First-principles data

MnTiBa2O6 in Fm-3m by DFT-PBE (remark: not the ground state) => largest local magnetic moment (spin contribution) 2.702 μB
SrAg4CTe in R3m by AM05 => mean atomic volume 20.5 Å³/atom
TaNb2P3 in P-3m1 by DFT-PBE => mean atomic volume 16.3 Å³/atom
silicon carbide (SiC) in P-6m2 by DFT-PBE => Fermi-level density of states 0.284 states/eV per atom, Fermi-surface average of v_F 10.74 10⁵ m/s, relative energy E_rel (reference: R3m structure) 1302 meV atom⁻¹
CdSn2CuO4 in Pm by revTPSS => near-Fermi-level density of states (DOS, window half-width ≈ 0.2 eV) 0.144 states/eV per atom
Mg4As2O9 in P-3, at 4 GPa by DFT-r2SCAN => calculated E_gap 2.08 eV
ScMn2 in P63/mmc by DFT-PBE (remark: doubtful: it includes the strain energy of another functional's geometry) => ΔE_f -0.10 eV atom⁻¹
ordered Nb0.25Ta0.75Si in Pmmm, at 10 GPa by revTPSS => near-Fermi-level density of states (DOS, window half-width ≈ 0.2 eV) 0.390 states/eV per atom
MoCrN2 in P6_3/mmc, +3.6% biaxial strain in the (0001) plane, other dimensions held by DFT-PBEsol => average nearest-neighbor distance ⟨d_NN⟩ 2.097 Å, minimum first-shell distance around N 2.065 Å, longest N bond length in the first coordination shell 2.193 Å
FeNi in R-3m by DFT-PBE => near-Fermi-level density of states (DOS, window half-width ≈ 0.2 eV) 0.909 states/eV per atom, Fermi-surface average of v_F 3.432 10⁵ m/s, electron spin polarization in an energy window around E_F -62.39 %, largest local magnetic moment (spin contribution) 2.551 μB [experiment: FeNi (alloy, Fm-3m): ordered moment = 2.6 μB (for Fe, neutron diffuse scattering)]
NiPtCoFe in Pmmm, +5.4% shear strain between [001] and [010] by revPBE => magnetic moment per atom 1.45 μB per atom [experiment: unstrained Fe0.25Co0.25Ni0.25Pt0.25 (alloy, Fm-3m): saturation moment per atom = 1.464 μB (magnetization isotherm at 50 K)]
ordered Ga0.8In0.2N in R-3m by DFT-r2SCAN (remark: doubtful) => hole eff. mass (directional harmonic avg.) 0.636 m_0